Formula	Space group	Method	Volume [Å³ per atom]	measured
C5H4CuN3O	Pnma	r2SCAN+rVV10	10.4	volume 11.05 Å³/atom (295 K, diffraction)
intermetallic Ti4Nb4Sn3	I4/mmm	r2SCAN	18.4	-
intermetallic Zr6AgZn5	Immm	r2SCAN	18.7	-
Ag2Cu2Cl5 (silver copper chloride)	P21/m	r2SCAN+rVV10	20.8	-
Ba4Ru2WO12 (barium ruthenium tungsten oxide)	R3m	r2SCAN	13.8	-
Rb2SiP4O13	P-1	r2SCAN	14.0	volume 13.85 Å³/atom (diffraction)
K2BiAlTe4 (potassium bismuth aluminum telluride)	I-42m	r2SCAN+rVV10	34.5	-
NpPo	R-3m	r2SCAN+rVV10	33.5	-
Sr2AsN2	C2/m	r2SCAN	23.2	-
Y5AlGe5 (yttrium aluminum germanide)	Cmcm	r2SCAN	22.1	-
Gd3Co2Ge4 (gadolinium cobalt germanide)	C2/m	r2SCAN	19.2	-
La4IrPdTe2 (lanthanum iridium palladium telluride)	P2/m	r2SCAN+rVV10	30.5	-
KLiThBr6 (potassium lithium thorium bromide)	P-31c	r2SCAN+rVV10	34.5	-
intermetallic Ti6PdZn	Pm-3	r2SCAN	16.1	-
ScMn6Sn4Ge2 (scandium manganese tin germanide)	P6/mmm	r2SCAN	17.3	-
GeRuTe	P21/c	r2SCAN	19.4	-